compound	space group	case	measured	theory	theoretical band gap [eV]
MoS2	-	sheet, +3% uniaxial strain along a shortest lattice vector	-	RPBE	1.3
Li3N	P6/mmm	+0.5% biaxial strain in the (0001) plane	unstrained Li3N (hexagonal alpha-Li3N, P6/mmm): band gap 2.18 eV (single crystal, optical measurement)	AM05	1.0
Ga4TeSe2S	P3m1	+3% biaxial strain in the (0001) plane	-	r2SCAN+D4	0.5
Sn2S3Se	Pmc2_1	+2.4% uniaxial strain along [010], other dimensions held	-	LDA	0.4
Zn2As2O7	C2/m	on the lattice of Zn2V2O7	-	HSE06	3.4
MgP2SnS6	-	sheet, +1.6% biaxial strain in its plane	-	PBEsol	1.8
Hg2Mg2S3Se	P3m1	-	-	r2SCANh	1.1
LiBiHfTiO6	F-43m	at 3 GPa	-	HSEsol	2.4
CsYCdN2	P-4m2	-	-	AM05	0.3
RbLaS2	R-3m	+2% biaxial strain in the (0001) plane, other dimensions held	RbLaS2 (R-3m): band gap 3.84 eV (doped, band edge in photoluminescence excitation)	WC	2.6
GeSi3O8	Immm	+1.5% biaxial strain in the (010) plane	-	HSE06@PBE	5.4
BeSiCSe	-	two-dimensional crystal	-	HSE06	1.5